Simulation summary

| crystal | space group | case | lab value | functional | volume per atom [Å^3/atom] |
|---|---|---|---|---|---|
| cubic Co2 In1 Sc1 | Fm3̄m | - | - | OFR2 | 14.3 |
| MgHg3S2Se2 | R3m | - | - | DFT-HSE06 | 26.9 |
| monoclinic As2 In4 N1 P1 | Cm | - | - | HISS+SOC | 23.5 |
| tetragonal Al4 Ir4 Ni1 Pt2 Rh1 | I4mm | - | - | DFT-HSE06 | 13.5 |
| orthorhombic Si1 Zn3 | Pmm2 | - | - | PET-MAD-S 1.6 (machine-learned potential) | 14.9 |
| Ga2Al2AsSb3 | Cm | - | - | PET-OMat-S (machine-learned potential) | 28.4 |
| CaInVF6 | P312 | -1.5% uniaxial strain along [0001] | - | DFT-PBEsol | 17.3 |
| tetragonal Ba1 Ga1 Pd1 | P4/nmm | - | - | DFT-r2SCAN | 28.3 |
| tetragonal Br2 Cl4 Hf1 Rb2 | I4/mmm | - | - | DFT-HSE06 | 32.8 |
| tetragonal C2 Cu1 Na1 | P4/mmm | -1% uniaxial strain along [100] | - | MACE-MPA-0 (machine-learned potential) | 17.6 |
| tetragonal Ca1 Cs1 P1 | P4/nmm | at 8 GPa | - | PET-MAD-S 1.6 (machine-learned potential) | 28.0 |
| orthorhombic Ga1 Ru3 Sc2 | Cmmm | - | - | DFT-r2SCAN | 15.3 |
| hexagonal Xe | P6₃/mmc | at 3 GPa | - | rVV10 | 43.0 |
| trigonal S2 Si1 | P3₂21 | - | S2 Si1 (I-42d): volume = 21.34 Å³/atom (diffraction) | r2SCAN-L | 21.3 |
| monoclinic Rh1 V1 | P2/m | -1% biaxial strain in the (001) plane | unstrained Rh1 V1 (P4/mmm): volume = 13.58 Å³/atom (diffraction) | DFT-PBEsol | 13.0 |
| B2 NiAl | - | - | volume = 11.96 Å³/atom (diffraction) | DFT-PBEsol | 11.7 |
| hexagonal Ag1 Au1 Cs2 Te2 | P6̄m2 | - | - | DFT-r2SCAN | 37.3 |
| trigonal In2 N6 Sc3 Y1 | P3m1 | +1.5% biaxial strain in the (10-10) plane | - | DFT-PBEsol | 12.4 |
| Al7P2As3Sb2 | R3m | +1.5% biaxial strain in the (10-10) plane | - | DFT-PBEsol | 24.3 |
| rhombohedral O3 Si1 Zn1 | R3c | - | O3 Si1 Zn1 (C2/c): volume = 11.05 Å³/atom (diffraction) | rigid-ion Morse (force field) | 8.9 |
| rhombohedral Al5 As3 P1 Sb1 | R3m | - | - | r2SCAN+D3(BJ)-ATM | 23.4 |
| cubic Ag1 La2 Sn1 | Fm3̄m | - | - | DFT-PBEsol | 28.1 |
| tetragonal Hf3 Pd2 Ti1 | P4mm | - | - | mBEEF | 18.0 |
| wurtzite InP | P6₃mc | -3% biaxial strain in the (10-10) plane | unstrained InP (F-43m): volume = 25.41 Å³/atom (diffraction) | Vashishta (force field) | 25.0 |
| monoclinic Cd1 Cu2 Se3 Si1 Te1 | Cm | - | - | PET-OMat-S (machine-learned potential) | 24.4 |
| AlB2-type CrB2 | P6/mmm | - | volume = 7.82 Å³/atom (diffraction) | SOGGA | 7.3 |
| layered hexagonal MgMoN₂ | - | - | volume = 9.68 Å³/atom (298 K, diffraction) | DFT-PBEsol | 9.6 |
| monoclinic N | C2/c | at 6 GPa | - | rVV10 | 13.3 |
| monoclinic Cd1 S1 Se3 Te2 Zn5 | Cm | - | - | rev-vdW-DF2 | 25.8 |
| hexagonal Al2 In3 Ti3 | P6̄2m | - | - | DFT (LDA) | 17.6 |
| rhombohedral Hf2 Nb1 Se6 | R3̄ | - | - | HSE06+D3(BJ) | 22.2 |
| trigonal Ga1 In1 N3 Sc1 | P3m1 | at 6 GPa | - | DFT-r2SCAN | 10.9 |